Simulation summary

formula; symmetry; experiment; functional; remark; result
ZrF4; P-1; -; r²SCAN; -; "high-frequency edge of the phonon DOS 649 cm⁻¹; frequency of the uppermost LO branch as q → 0 649 cm⁻¹; ⟨ωph⟩ 304 cm⁻¹; Debye temperature from the mean lattice vibrational frequency 583 K; widest phononic band gap 0 cm⁻¹; ZPE 56.5 meV per atom"
CaZnP; C2/m; -; r²SCAN; -; "high-frequency edge of the phonon DOS 340 cm⁻¹; frequency of the uppermost LO branch as q → 0 340 cm⁻¹; ⟨ωph⟩ 185 cm⁻¹; Debye temperature from the mean lattice vibrational frequency 356 K; widest phononic band gap 0 cm⁻¹; ZPE 34.5 meV per atom"
BiSbS3; Pnma; -; r2SCAN+rVV10; -; "high-frequency edge of the phonon DOS 333 cm⁻¹; frequency of the uppermost LO branch as q → 0 333 cm⁻¹; ⟨ωph⟩ 162 cm⁻¹; Debye temperature from the mean lattice vibrational frequency 311 K; widest phononic band gap 12 cm⁻¹; ZPE 30.2 meV per atom"
CaNiP2O7; P-1; -; r2SCAN+U; -; "high-frequency edge of the phonon DOS 1247 cm⁻¹; frequency of the uppermost LO branch as q → 0 1244 cm⁻¹; ⟨ωph⟩ 489 cm⁻¹; Debye temperature from the mean lattice vibrational frequency 938 K; widest phononic band gap 159 cm⁻¹; ZPE 90.9 meV per atom"
Ba6ZrS8; Fm-3m; -; r2SCAN+rVV10; -; "high-frequency edge of the phonon DOS 289 cm⁻¹; ⟨ωph⟩ 151 cm⁻¹; Debye temperature from the mean lattice vibrational frequency 290 K; widest phononic band gap 24 cm⁻¹; ZPE 28.1 meV per atom; isochoric specific heat capacity (298 K) 0.303 kJ/(kg K)"
In2Se5; Cc; -; r2SCAN+rVV10; -; "high-frequency edge of the phonon DOS 254 cm⁻¹; frequency of the uppermost LO branch as q → 0 253 cm⁻¹; ⟨ωph⟩ 131 cm⁻¹; Debye temperature from the mean lattice vibrational frequency 250 K; widest phononic band gap 13 cm⁻¹; ZPE 24.3 meV per atom"
Ag2FeGeS4; I-4; -; r²SCAN; -; "high-frequency edge of the phonon DOS 387 cm⁻¹; frequency of the uppermost LO branch as q → 0 387 cm⁻¹; ⟨ωph⟩ 191 cm⁻¹; Debye temperature from the mean lattice vibrational frequency 366 K; widest phononic band gap 27 cm⁻¹; ZPE 35.5 meV per atom"
Sc4C3; I-43d; -; r²SCAN; -; "high-frequency edge of the phonon DOS 660 cm⁻¹; frequency of the uppermost LO branch as q → 0 660 cm⁻¹; ⟨ωph⟩ 342 cm⁻¹; Debye temperature from the mean lattice vibrational frequency 656 K; widest phononic band gap 73 cm⁻¹; ZPE 63.6 meV per atom"
Rb2AgSb; Cmcm; -; r2SCAN+rVV10; -; "high-frequency edge of the phonon DOS 198 cm⁻¹; frequency of the uppermost LO branch as q → 0 198 cm⁻¹; ⟨ωph⟩ 77 cm⁻¹; Debye temperature from the mean lattice vibrational frequency 147 K; widest phononic band gap 32 cm⁻¹; ZPE 14.3 meV per atom"
CdSbS2Br; C2/m; -; r2SCAN+rVV10; -; "high-frequency edge of the phonon DOS 332 cm⁻¹; frequency of the uppermost LO branch as q → 0 332 cm⁻¹"
LaMoO4F; C2/m; -; r²SCAN; -; "high-frequency edge of the phonon DOS 990 cm⁻¹; frequency of the uppermost LO branch as q → 0 990 cm⁻¹; ⟨ωph⟩ 330 cm⁻¹; Debye temperature from the mean lattice vibrational frequency 634 K; widest phononic band gap 328 cm⁻¹; ZPE 61.5 meV per atom"
Sr7H12Cl2; P-6; -; r²SCAN; -; "high-frequency edge of the phonon DOS 1089 cm⁻¹; ⟨ωph⟩ 527 cm⁻¹; Debye temperature from the mean lattice vibrational frequency 1010 K; widest phononic band gap 380 cm⁻¹; ZPE 97.9 meV per atom; isochoric specific heat capacity (298 K) 0.449 kJ/(kg K)"
Y2MnF8; C2/m; -; r2SCAN+U; -; "high-frequency edge of the phonon DOS 521 cm⁻¹; frequency of the uppermost LO branch as q → 0 521 cm⁻¹; ⟨ωph⟩ 266 cm⁻¹; Debye temperature from the mean lattice vibrational frequency 510 K; widest phononic band gap 0 cm⁻¹; ZPE 49.4 meV per atom"
ScNi2; Fd-3m; -; r²SCAN; -; "high-frequency edge of the phonon DOS 331 cm⁻¹; ⟨ωph⟩ 191 cm⁻¹; Debye temperature from the mean lattice vibrational frequency 367 K; widest phononic band gap 0 cm⁻¹; ZPE 35.5 meV per atom; isochoric specific heat capacity (298 K) 0.427 kJ/(kg K)"
La5Ge2C2; Pbam; -; r²SCAN; may be too low, without LO-TO splitting; high-frequency edge of the phonon DOS 1244 cm⁻¹
cuprite Cu2O; -; Debye temperature = 188 K (cuprite, 298 K); r²SCAN; -; "high-frequency edge of the phonon DOS 670 cm⁻¹; frequency of the uppermost LO branch as q → 0 670 cm⁻¹; ⟨ωph⟩ 272 cm⁻¹; Debye temperature from the mean lattice vibrational frequency 521 K; widest phononic band gap 166 cm⁻¹; ZPE 50.5 meV per atom"
Sr2(O2)F2; C2/m; -; r²SCAN; -; "high-frequency edge of the phonon DOS 903 cm⁻¹; ⟨ωph⟩ 251 cm⁻¹; Debye temperature from the mean lattice vibrational frequency 482 K; widest phononic band gap 481 cm⁻¹; ZPE 46.7 meV per atom; isochoric specific heat capacity (298 K) 0.532 kJ/(kg K)"
Li3LaTe3; R-3; -; r2SCAN+rVV10; -; "high-frequency edge of the phonon DOS 345 cm⁻¹; frequency of the uppermost LO branch as q → 0 343 cm⁻¹; ⟨ωph⟩ 172 cm⁻¹; Debye temperature from the mean lattice vibrational frequency 330 K; widest phononic band gap 78 cm⁻¹; ZPE 32.0 meV per atom"
ZnSiAsP; I2_12_12_1; -; r²SCAN; -; "high-frequency edge of the phonon DOS 480 cm⁻¹; frequency of the uppermost LO branch as q → 0 480 cm⁻¹; ⟨ωph⟩ 251 cm⁻¹; Debye temperature from the mean lattice vibrational frequency 481 K; widest phononic band gap 52 cm⁻¹; ZPE 46.6 meV per atom"
W2SeS3; Pm; -; r2SCAN+rVV10; -; "high-frequency edge of the phonon DOS 430 cm⁻¹; ⟨ωph⟩ 260 cm⁻¹; Debye temperature from the mean lattice vibrational frequency 500 K; widest phononic band gap 39 cm⁻¹; ZPE 48.4 meV per atom; isochoric specific heat capacity (298 K) 0.238 kJ/(kg K)"
Mg2HfO4; C2/m; -; r²SCAN; -; "high-frequency edge of the phonon DOS 766 cm⁻¹; frequency of the uppermost LO branch as q → 0 743 cm⁻¹; ⟨ωph⟩ 382 cm⁻¹; Debye temperature from the mean lattice vibrational frequency 733 K; widest phononic band gap 0 cm⁻¹; ZPE 71.1 meV per atom"
TbMn2Si2; I4/mmm; -; r²SCAN; -; "high-frequency edge of the phonon DOS 416 cm⁻¹; ⟨ωph⟩ 220 cm⁻¹; Debye temperature from the mean lattice vibrational frequency 422 K; widest phononic band gap 49 cm⁻¹; ZPE 41.0 meV per atom; isochoric specific heat capacity (298 K) 0.345 kJ/(kg K)"
Cs2PdI2Cl4; I4/mmm; -; r2SCAN+rVV10; -; "high-frequency edge of the phonon DOS 346 cm⁻¹; frequency of the uppermost LO branch as q → 0 346 cm⁻¹; ⟨ωph⟩ 120 cm⁻¹; Debye temperature from the mean lattice vibrational frequency 230 K; widest phononic band gap 103 cm⁻¹; ZPE 22.3 meV per atom"
PtSnS; Pca21; -; r²SCAN; -; "high-frequency edge of the phonon DOS 332 cm⁻¹; ⟨ωph⟩ 188 cm⁻¹; Debye temperature from the mean lattice vibrational frequency 361 K; widest phononic band gap 20 cm⁻¹; ZPE 35.0 meV per atom; isochoric specific heat capacity (298 K) 0.200 kJ/(kg K)"
Ba2AlTaO6; Fm-3m; -; r²SCAN; -; "high-frequency edge of the phonon DOS 782 cm⁻¹; ⟨ωph⟩ 334 cm⁻¹; Debye temperature from the mean lattice vibrational frequency 641 K; widest phononic band gap 83 cm⁻¹; ZPE 62.1 meV per atom; isochoric specific heat capacity (298 K) 0.340 kJ/(kg K)"
HgZnTe2; I-42d; -; r2SCAN+rVV10; -; "high-frequency edge of the phonon DOS 196 cm⁻¹; frequency of the uppermost LO branch as q → 0 196 cm⁻¹; ⟨ωph⟩ 106 cm⁻¹; Debye temperature from the mean lattice vibrational frequency 203 K; widest phononic band gap 22 cm⁻¹; ZPE 19.7 meV per atom"
PdAs2; C2/c; -; r²SCAN; -; "high-frequency edge of the phonon DOS 283 cm⁻¹; ⟨ωph⟩ 179 cm⁻¹; Debye temperature from the mean lattice vibrational frequency 344 K; widest phononic band gap 0 cm⁻¹; ZPE 33.4 meV per atom; isochoric specific heat capacity (298 K) 0.272 kJ/(kg K)"
petalite (LiAlSi4O10); -; -; r²SCAN; -; "high-frequency edge of the phonon DOS 1280 cm⁻¹; frequency of the uppermost LO branch as q → 0 1280 cm⁻¹; ⟨ωph⟩ 539 cm⁻¹; Debye temperature from the mean lattice vibrational frequency 1035 K; widest phononic band gap 203 cm⁻¹; ZPE 100.3 meV per atom"
HgCdTe2; R3m; -; r2SCAN+rVV10; may be too low, without LO-TO splitting; high-frequency edge of the phonon DOS 156 cm⁻¹
SrVO3Cl; Pnma; -; r²SCAN; -; "high-frequency edge of the phonon DOS 1041 cm⁻¹; frequency of the uppermost LO branch as q → 0 1041 cm⁻¹; ⟨ωph⟩ 329 cm⁻¹; Debye temperature from the mean lattice vibrational frequency 630 K; widest phononic band gap 221 cm⁻¹; ZPE 61.1 meV per atom"
olivine LiFeAsO4; Pnma; -; r2SCAN+U; -; "high-frequency edge of the phonon DOS 892 cm⁻¹; frequency of the uppermost LO branch as q → 0 892 cm⁻¹; ⟨ωph⟩ 377 cm⁻¹; Debye temperature from the mean lattice vibrational frequency 724 K; widest phononic band gap 203 cm⁻¹; ZPE 70.2 meV per atom"
rock-salt NaBr; -; zone-centre LO phonon = 201 cm⁻¹ (at 77 or 295 K), Debye temperature = 225 K (from elastic constants at 4.2 K); r2SCAN+rVV10; -; "high-frequency edge of the phonon DOS 214 cm⁻¹; frequency of the uppermost LO branch as q → 0 214 cm⁻¹; ⟨ωph⟩ 118 cm⁻¹; Debye temperature from the mean lattice vibrational frequency 227 K; widest phononic band gap 22 cm⁻¹; ZPE 22.0 meV per atom"